Simulation summary

Nb3Al2 in P4/mbm by r2SCAN meta-GGA → mean atomic volume 17.1 Å³ per atom
SrV3O7 in Pmmn, no. 59 by r2SCAN meta-GGA → mean atomic volume 13.5 Å³ per atom [experiment: volume 13.47 Å³/atom (298 K, diffraction)]
BaIn4Se7 in Pc by r2SCAN+rVV10 → mean atomic volume 30.5 Å³ per atom
LaIn4 in Imma, no. 74 by r2SCAN meta-GGA → mean atomic volume 26.7 Å³ per atom